Ca1 I6 Pb2 (P3m1) by PBE+D3(BJ) => volume 41.0 Å³ per atom
WC-type tantalum(III) nitride by LAK => volume 11.1 Å³ per atom [experiment: volume 10.78 Å³/atom (diffraction)]
T′-La2PdO4 (I4/mmm) by PET-OMat-S (machine-learned potential) => volume 15.1 Å³ per atom [experiment: volume 14.82 Å³/atom (diffraction)]
Al1 In1 O3 (R32) by PET-MAD-S 1.6 (machine-learned potential) => volume 10.5 Å³ per atom
Hf1 O6 Pb1 Sr2 (Fm-3m) by MACE-MPA-0 (machine-learned potential) => volume 14.9 Å³ per atom
Cu3 Pt1 (Pm-3m) by r2SCAN meta-GGA => volume 12.6 Å³ per atom
In1 N6 Sc5 (P2/m) by DFT (PBE) => volume 11.8 Å³ per atom
Ge1 Nb1 (Fm-3m) by DFT (PBE) => volume 18.2 Å³ per atom
FeNiB2 (Pmn21) by DFT (PBE) => volume 7.9 Å³ per atom
As4 In5 P1 (I-4m2) by DFT (PBEsol) => volume 27.7 Å³ per atom
Al1 As2 Ga1 (Cc) by PET-MAD-S 1.6 (machine-learned potential) => volume 22.9 Å³ per atom
insoluble anhydrite (anhydrous calcium sulfate) by optB88-vdW => volume 12.8 Å³ per atom [experiment: volume 12.63 Å³/atom (diffraction)]
Mo1 Se4 W1 (P-6m2), -1% (0001) biaxial strain by rev-vdW-DF2 => volume 20.2 Å³ per atom
Ge1 Si4 (Cm), +1% (100) biaxial strain by GFN1-xTB (tight binding) => volume 22.7 Å³ per atom
GaPO4 (gallium(III) phosphate) (I-4) by PET-OMAD-S+D3(BJ) (machine-learned potential) => volume 14.3 Å³ per atom [experiment: GaPO4 (P3121): volume 12.74 Å³/atom (293 K, diffraction)]
Au1 Cu1 Sn2 (P-6m2), +1.6% (0001) biaxial strain by MACE-MPA-0 (machine-learned potential) => volume 22.0 Å³ per atom